Computed values

r²SCAN gives BaBe2Si2O7 (Pmn2_1, #31) a heat of formation of -3.16 eV/atom.
HSE gives BOF (Amm2, #38) a calculated bandgap energy of 8.87 eV.
GGA-PBE predicts that Cs2Te3 (Fmmm, #69) has an average volume per atom of 53.1 A^3/atom.
HSE predicts that NaLiEr2Te4 (R-3m) (remark: 4f levels left out) has a calculated bandgap energy of 1.69 eV.
r²SCAN+U+rVV10 predicts that NbVBr6 (C2, #5) has a calculated smallest direct gap of 0.55 eV.
r²SCAN predicts that Na3Cu2OsO6 (C2/m, #12) has a mass density of 6.08 g/cm^3 and a crystal binding energy relative to isolated atoms of 4.32 eV/atom.
r²SCAN gives Cs3Co2S5 (C2/m, #12) an average volume per atom of 31.5 A^3/atom.
r²SCAN+rVV10 predicts that SrBi2O6 (P-31m, #162) has a heat of formation of -1.55 eV/atom.
GGA-PBE gives CuZnBeSe3 (C222_1, #20) a magnetization M of 0.00 μB/atom.
r²SCAN predicts that AcPt2 (I4_1/amd, #141) has a heat of formation of -1.11 eV/atom.
r²SCAN gives FePdF5 (C2/c, #15) an average volume per atom of 13.3 A^3/atom.
HSE predicts that WSb2O6 (Pc, #7) has a calculated bandgap energy of 3.01 eV. When WSb2O6 (P-1) is measured, the band gap is 2.38 eV (nanostructure, UV-vis absorption edge of a suspension).